Simulation summary

SnNbS2Se2 [No. 156] was studied in optB88-vdW (remark: without LO-TO splitting), where its top zone-centre optical mode equals 328 cm^-1.
Within DFT (LDA), WTaNbMo3 [No. 35] is found to have a heat of formation of -0.1 eV/atom.
Within PET-OMAD-S (machine-learned potential), InGa2SbAs2 [No. 156] is found to have a shear modulus (VRH average) of 27.99 GPa, a modulus of elasticity (Hill average) of 71.60 GPa, a C11 of 95.88 GPa, a C12 of 34.87 GPa, a C13 of 29.57 GPa and a C33 of 106.2 GPa.
Pb3SiC2 [P3m1] (at 3 GPa) was studied in DFT-PBE, where its length of lattice vector a equals 3.356 Å, its unit-cell edge length c equals 12.37 Å, its crystal density equals 9.275 g/cm3, its mean nearest-neighbor separation equals 2.251 Å and its average distance from the Pb site to its first coordination shell equals 2.350 Å.
Within B3LYP, AlN is found to have a calculated bandgap energy of 6.2 eV. Experimentally, it has a band gap of 6.2 eV (2H, 300 K).
KZnF3 fluoroperovskite (-0.8% uniaxial deformation along [001]) was studied in DFT-HSE06 (remark: doubtful: the step to a band edge, which was taken from another method's bands, may not hold here), where its calculated bandgap energy equals 6.0 eV.
NbS2 [No. 164] was studied in PBE+D3(BJ) (remark: without LO-TO splitting), where its top zone-centre optical mode equals 407 cm^-1. Experimentally, NbS2 (3-layer polytype, R3m) has a highest zone-centre phonon of 450 cm⁻¹ (Raman spectroscopy).
TaNbCN [P3m1] (-1.5% uniaxial strain along [0001]) was studied in DFT-PBEsol, where its length of lattice vector a equals 3.257 Å, its unit-cell edge length c equals 5.788 Å, its crystal density equals 9.367 g/cm3, its mean nearest-neighbor separation equals 2.021 Å, its shortest C nearest-neighbour distance equals 2.017 Å and its maximum distance from C to its first-shell neighbors equals 2.077 Å.
Pb8S6SeTe [No. 166] (-1% uniaxial deformation along [0001]) was studied in DFT-PBE, where its m_e* equals 0.15 m0.
Zr4PtZn [No. 12] was studied in PET-OMat-S (machine-learned potential), where its minimum optical phonon frequency ω_min at the Γ point (imaginary modes negative) equals 46.19 cm^-1.
Within GW (G0W0 from PBE), Bi2S3 [R-3m] is found to have a calculated minimum direct band gap of 0.861 eV. Experiment gives Bi2S3 (Pnma) a smallest direct gap of 1.7 eV (electrodeposited film).
Within optB88-vdW, YGaN2 [No. 166] is found to have an elastic-constant Debye temperature T_D of 376.0 K.